{"compound": "BaMnF4", "space_group": "Cmc21", "method": "r²SCAN+U", "max. atomic moment [Bohr magnetons]": 4.20, "net magnetization [T]": 0.00, "FM stabilisation energy against the most favourable competing order [meV per magnetic atom]": -15, "experiment": "ordered moment 4.8 μB (for Mn, neutron diffraction)"}
{"compound": "cubic Bi12ZnO20 (bismuth zinc oxide)", "space_group": "I23", "method": "DFT-r2SCAN", "remark": "the magnetic order is undecided", "max. atomic moment [Bohr magnetons]": 0.12, "net magnetization [T]": 0.04, "magnitude of the spin polarisation of the Fermi-level density of states [%]": 56, "FM stabilisation energy against the most favourable competing order [meV per magnetic atom]": 2}
{"compound": "hexagonal intermetallic ScHfSn", "space_group": "P6_3/mmc", "method": "DFT-r2SCAN", "max. atomic moment [Bohr magnetons]": 0.26, "net magnetization [T]": 0.11, "magnitude of the spin polarisation of the Fermi-level density of states [%]": 17, "FM stabilisation energy against the most favourable competing order [meV per magnetic atom]": 4}
{"compound": "monoclinic CrAsSe3", "space_group": "C2/m", "method": "r²SCAN+rVV10", "max. atomic moment [Bohr magnetons]": 2.88, "net magnetization [T]": 0.30, "FM stabilisation energy against the most favourable competing order [meV per magnetic atom]": 4}
{"compound": "cubic intermetallic Rh2FeAl", "space_group": "Fm-3m", "method": "DFT-r2SCAN", "max. atomic moment [Bohr magnetons]": 3.44, "net magnetization [T]": 0.99, "magnitude of the spin polarisation of the Fermi-level density of states [%]": 77, "FM stabilisation energy against the most favourable competing order [meV per magnetic atom]": 117}
{"compound": "Ta6Fe7", "space_group": "R-3m", "method": "DFT-r2SCAN", "max. atomic moment [Bohr magnetons]": 2.60, "net magnetization [T]": 0.00, "magnitude of the spin polarisation of the Fermi-level density of states [%]": 0.00, "FM stabilisation energy against the most favourable competing order [meV per magnetic atom]": -16}
{"compound": "Fe2Co2Al", "space_group": "R-3m", "method": "DFT-r2SCAN", "max. atomic moment [Bohr magnetons]": 2.84, "net magnetization [T]": 1.71, "magnitude of the spin polarisation of the Fermi-level density of states [%]": 24, "FM stabilisation energy against the most favourable competing order [meV per magnetic atom]": 178}
{"compound": "orthorhombic intermetallic Ba6IrPd2", "space_group": "Pnnm", "method": "DFT-r2SCAN", "remark": "the magnetic order is undecided", "max. atomic moment [Bohr magnetons]": 0.01, "net magnetization [T]": 0.01, "magnitude of the spin polarisation of the Fermi-level density of states [%]": 25}
{"compound": "tetragonal Ba2LuO4 (barium lutetium oxide)", "space_group": "I4/mmm", "method": "DFT-r2SCAN", "max. atomic moment [Bohr magnetons]": 0.26, "net magnetization [T]": 0.10, "magnitude of the spin polarisation of the Fermi-level density of states [%]": 96, "FM stabilisation energy against the most favourable competing order [meV per magnetic atom]": 7}
{"compound": "tetragonal intermetallic Co2Pt3", "space_group": "I4/mmm", "method": "DFT-r2SCAN", "max. atomic moment [Bohr magnetons]": 2.24, "net magnetization [T]": 0.89, "magnitude of the spin polarisation of the Fermi-level density of states [%]": 53, "FM stabilisation energy against the most favourable competing order [meV per magnetic atom]": 16}
{"compound": "Li2Fe3F8", "space_group": "P-1", "method": "r²SCAN+U", "max. atomic moment [Bohr magnetons]": 3.45, "net magnetization [T]": 0.32, "FM stabilisation energy against the most favourable competing order [meV per magnetic atom]": -14}
{"compound": "orthorhombic V2Ru3Si (vanadium ruthenium silicide)", "space_group": "Cmmm", "method": "DFT-r2SCAN", "max. atomic moment [Bohr magnetons]": 1.08, "net magnetization [T]": 0.25, "magnitude of the spin polarisation of the Fermi-level density of states [%]": 59, "FM stabilisation energy against the most favourable competing order [meV per magnetic atom]": 11}
{"compound": "monoclinic EuGd2Te4 (europium gadolinium telluride)", "space_group": "P2/m", "method": "DFT-r2SCAN", "remark": "the magnetic order is undecided", "max. atomic moment [Bohr magnetons]": 7.04, "net magnetization [T]": 0.95, "FM stabilisation energy against the most favourable competing order [meV per magnetic atom]": 0.0}
{"compound": "C15 CaNi2", "space_group": "Fd-3m", "method": "DFT-r2SCAN", "remark": "the magnetic order is undecided", "max. atomic moment [Bohr magnetons]": 0.25, "net magnetization [T]": 0.10, "magnitude of the spin polarisation of the Fermi-level density of states [%]": 16, "FM stabilisation energy against the most favourable competing order [meV per magnetic atom]": 3}
{"compound": "rhombohedral Mo2O3 (molybdenum oxide)", "space_group": "R-3c", "method": "r²SCANh", "max. atomic moment [Bohr magnetons]": 0.96, "net magnetization [T]": 0.00}
{"compound": "double perovskite LiLa2RuO6", "method": "DFT-r2SCAN", "max. atomic moment [Bohr magnetons]": 1.55, "net magnetization [T]": 0.00, "FM stabilisation energy against the most favourable competing order [meV per magnetic atom]": -18, "experiment": "ordered moment 2.2 μB (powder, for Ru, neutron diffraction)"}
{"compound": "tetragonal intermetallic Ti2Co3Sn2", "space_group": "P-4m2", "method": "DFT-r2SCAN", "remark": "the magnetic order is undecided", "max. atomic moment [Bohr magnetons]": 1.41, "net magnetization [T]": 0.22, "magnitude of the spin polarisation of the Fermi-level density of states [%]": 2, "FM stabilisation energy against the most favourable competing order [meV per magnetic atom]": 0.0}
{"compound": "monoclinic Ba2FeO4 (barium iron oxide)", "space_group": "P2_1/c", "method": "DFT-r2SCAN", "max. atomic moment [Bohr magnetons]": 2.79, "net magnetization [T]": 0.00, "FM stabilisation energy against the most favourable competing order [meV per magnetic atom]": -9}
{"compound": "monoclinic SrLaMgRuO6", "space_group": "Pc", "method": "DFT-r2SCAN", "max. atomic moment [Bohr magnetons]": 1.54, "net magnetization [T]": 0.00, "FM stabilisation energy against the most favourable competing order [meV per magnetic atom]": -30}
{"compound": "6H-BaRuO3", "space_group": "P6_3/mmc", "method": "DFT-r2SCAN", "max. atomic moment [Bohr magnetons]": 1.15, "net magnetization [T]": 0.35, "magnitude of the spin polarisation of the Fermi-level density of states [%]": 100, "FM stabilisation energy against the most favourable competing order [meV per magnetic atom]": 15, "experiment": "BaRuO3 (3C cubic perovskite, Pm-3m): saturation moment per atom 0.16 μB"}
{"compound": "monoclinic ZnNi4O5 (zinc nickel oxide)", "space_group": "C2/m", "method": "r²SCAN+U", "max. atomic moment [Bohr magnetons]": 1.67, "net magnetization [T]": 0.00, "FM stabilisation energy against the most favourable competing order [meV per magnetic atom]": -81}
{"compound": "monoclinic Li2NiMnTi2O8", "space_group": "C2/m", "method": "r²SCAN+U", "max. atomic moment [Bohr magnetons]": 2.63, "net magnetization [T]": 0.00, "FM stabilisation energy against the most favourable competing order [meV per magnetic atom]": -22}
{"compound": "La2CoIrO6", "space_group": "P21/c", "method": "DFT-r2SCAN", "max. atomic moment [Bohr magnetons]": 2.61, "net magnetization [T]": 0.37, "magnitude of the spin polarisation of the Fermi-level density of states [%]": 100, "FM stabilisation energy against the most favourable competing order [meV per magnetic atom]": 6}
{"compound": "G-phase Hf6Co16Si7", "method": "DFT-r2SCAN", "max. atomic moment [Bohr magnetons]": 1.13, "net magnetization [T]": 0.00, "magnitude of the spin polarisation of the Fermi-level density of states [%]": 0.00, "FM stabilisation energy against the most favourable competing order [meV per magnetic atom]": -25}